1. Cs-Sr-Bi compound CsSrBi (Pnma): r2SCAN+rVV10 bulk modulus 20 GPa
2. Sc<sub>2</sub>SbSe (Pmmn): DFT (r2SCAN) shear modulus 48 GPa, Young's modulus 118 GPa
3. zinc indium tin oxide (ZnIn<sub>2</sub>SnO<sub>6</sub>) (R3): r2SCAN+rVV10 net moment 0.00 μB per atom
4. HTB-FeF<sub>3</sub>: r2SCAN+U largest atomic moment 4.10 μB, magnetisation 0.00 T, lead of parallel spins over the best other order -109 meV per magnetic atom [expt.: FeF3 (R-3c): saturation magnetisation = 0.004 T (300 K); FeF3 (pyrochlore, Fd-3m): ordered moment = 3.32 μB (for Fe, neutron diffraction)]
5. HfTiSbTe<sub>6</sub> (P312), without spin polarization: r2SCAN+rVV10 density 6.70 g/cm³, cohesive energy 3.86 eV/atom, states at Fermi level 0.428 per eV per atom
6. BaTe2O7 (Imma): DFT (r2SCAN) electronic permittivity by r2SCAN 3.89
7. Mn-Al compound Mn<sub>2</sub>Al<sub>9</sub> (Cmcm): DFT (r2SCAN) volume 14.9 Å³ per atom
8. Ge<sub>2</sub>SiS<sub>6</sub> (Fdd2): r2SCAN+rVV10 volume 22.8 Å³ per atom
9. V7MnGa4N4 (P63mc): DFT (r2SCAN) volume 11.7 Å³ per atom
10. TaGe2 (I4/mcm): the learned potential PET-MAD, at its own relaxed structure and not DFT's volume in a learned potential, at its own relaxed structure 17.97 Å³ per atom, formation energy in a learned potential, at its own relaxed structures 0.028 eV per atom, energy above rivals in a learned potential, at its own relaxed structures 249 meV per atom [expt.: TaGe2 (P6222): volume = 15.79 Å³/atom (diffraction)]
11. Ag3Sn6As (P21/m): DFT (r2SCAN) energy of formation 0.04 eV per atom
12. yttrium molybdenum nitride (Y<sub>2</sub>MoN<sub>3</sub>) (Pmc2<sub>1</sub>): DFT (r2SCAN) volume 12.8 Å³ per atom